Q: What does PBEsol give for Mn$_5$Tl$_2$Al [#139] (remark: not the ground state)?
A: The elastic constant C13 is 87.47 GPa, the elastic constant C33 is 143.1 GPa, the elastic constant C44 is 60.87 GPa, the largest spin moment on one atom is 2.422 μB, the Poisson's ratio (Hill average) is 0.308 and the longitudinal speed of sound in a polycrystal is 4.264 km/s.

Task: estimate the PBEsol result for CoRuNi16 [C2/m].
Answer: volume 10.6 Å³/atom

Task: estimate the sX-LDA result for hexagonal diamond Si (under +2.25% shear between [11-20] and [0001]).
Answer: theoretical band gap 0.63 eV
When unstrained Si (4-layer polytype, P63/mmc) is measured, the band gap is 1.2 eV (optical transmission).

Q: What does AM05 give for LaYO$_3$ [#148] (at 6 GPa)?
A: The theoretical smallest direct gap is 4.376 eV.

Q: What does PBEsol give for NpNi2Ge2 [P4/mmm] (+1.5% uniaxial strain along [001], other dimensions held)?
A: The mean distance to the nearest neighbour is 2.487 Å.

Task: estimate the PBEsol+D3(BJ) result for C$_{18}$H$_{12}$N$_4$ [#2] (at 1 GPa).
Answer: mean electron mass 1.18 m_e

Task: estimate the HSE06 result for Ga$_5$AlB$_2$N$_8$ [#156].
Answer: lattice constant a 3.037 Å, lattice constant c 19.80 Å, density 5.347 g/cm³, mean distance to the nearest neighbour 1.786 Å, shortest distance from B to its first shell of neighbours 1.500 Å and longest distance from B to its first shell of neighbours 1.509 Å

Q: What does r²SCAN give for KIrSe$_2$ [#166] (in the unit cell of KIrS$_2$)?
A: The theoretical smallest direct gap is 1.467 eV.

Task: estimate the r²SCAN result for LaNiO3 [Imma] (-3% biaxial strain in the (001) plane).
Answer: lattice constant a 5.217 Å, lattice constant b 7.350 Å, lattice constant c 5.619 Å, density 7.570 g/cm³, mean distance to the nearest neighbour 2.007 Å and shortest distance from Ni to its first shell of neighbours 1.871 Å
Measurements on unstrained LaNiO3 (rhombohedral, R-3c) find a density of 7.219 g/cm³.

Q: What does r2SCAN+rVV10 give for Mg$_2$CdGeS$_4$ [#8] (+3% biaxial (001) strain at constant perpendicular cell length)?
A: The theoretical smallest direct gap is 1.260 eV.

Q: What does PBEsol give for Ta3MgN [Cmcm]?
A: The density of states within about 0.2 eV of the Fermi level is 0.367 states/eV per atom, the shear modulus (Hill average) is 100.3 GPa, the Young's modulus (Hill average) is 254.8 GPa, the Poisson's ratio (Hill average) is 0.270, the longitudinal speed of sound in a polycrystal is 5.023 km/s and the transverse speed of sound in a polycrystal is 2.820 km/s.

Task: estimate the PBEsol+D3 result for NaCl [#160] ((11-20)-plane biaxial strain: +3%).
Answer: mean electron mass 0.48 m_e

Task: estimate the PBEsol result for ordered GaP$_{0.2}$As$_{0.8}$ [#44].
Answer: volume 22.1 Å³/atom

Q: What does CHGNet 0.3.0 (machine-learned potential) give for BaCoZnAl [#160] ((11-20)-plane biaxial strain: +3%)?
A: The energy relative to the unstrained cell is 8.141 meV/atom and the mean in-plane stress, positive in tension is 1.892 GPa.

Q: What does r2SCAN+D3(BJ) give for TaMo$_4$Se$_{10}$ [#1] (at 4.5 GPa)?
A: The density of states within about 0.4 eV of the Fermi level is 0.295 states/eV per atom.

Task: estimate the PET-OMAD-S (machine-learned potential) result for InAl5Sb6 [Pm] (+1% biaxial strain in the (001) plane).
Answer: volume 30.4 Å³/atom